First-principles data

## PbSe [Cmcm]
rev-vdW-DF2 results
mean atomic volume: 28.7 A^3/atom
expt.: PbSe (Fm-3m): volume = 28.67 Å³/atom (298 K, diffraction)

## YCoNi3B [C222]
SevenNet-l3i5 (machine-learned potential) results
mean atomic volume: 12.4 A^3/atom

## Sr3LaSi8 [R32], Ga substitutional on Si (site 1 of 2), 1 of 16 replaced
PET-MAD-S 1.6 (machine-learned potential) results
substitutional energy: -0.32 eV

## YAgIn [I4mm]
PET-OMat-S (machine-learned potential) results
remark: without LO-TO splitting
highest optical phonon frequency at Γ: 136 cm-1

## TiTaAl6 [P4/mmm], ε_biaxial = +1%, strain plane (001)
DFT-PBEsol results
near-Fermi-level density of states (DOS, window half-width ≈ 0.4 eV): 0.325 states/eV per atom

## Lu3Pt2NiBi3 [Imm2], (010) surface, 20.6 Å film
DFT-PBE results
remark: doubtful: it includes the strain energy of another functional's geometry
surface energy σ: 1.00 J m⁻²

## Ta2V3CN4 [I4/mmm], (1 1 0) face, 8.4-Å-thick slab
DFT-PBEsol results
near-Fermi-level density of states (DOS, window half-width ≈ 0.2 eV): 0.598 states/eV per atom

## ordered Hg0.5Zn0.5S [Cm], neutral vacancy on the S sublattice (next to 3 Hg and 1 Zn), biaxially strained by +0.5% in the (10-10) plane (ordered-cell indices), supercell of 32 atoms
DFT-PBEsol results
average outward breathing displacement of the defect's nearest neighbours: -0.312 Å
maximum change in position of a host atom: 0.633 Å

## InAl3N3As [P3m1], neutral As on the Al site (next to 1 N), biaxially strained by +3% in the (0001) plane (ordered-cell indices), supercell of 32 atoms
DFT-PBE results
near-Fermi-level density of states (DOS, window half-width ≈ 0.4 eV): 0.075 states/eV per atom

## LaSi2TaO8 [I-4m2], (100) surface, 6.9 Å film
DFT-PBEsol results
ionisation energy: 7.25 eV

## ReMoS2Te2 [P3m1], Sb substitutional on Te (next to 3 Re), 1 of 8 replaced
PET-OMAD-S (machine-learned potential) results
remark: doubtful: it includes the strain energy of another functional's geometry
substitutional energy: -0.36 eV

## GaAlNAs [P3m1], Cd substitutional on Ga, 1 of 9 replaced
DFT-r2SCAN results
near-Fermi-level density of states (DOS, window half-width ≈ 0.4 eV): 0.129 states/eV per atom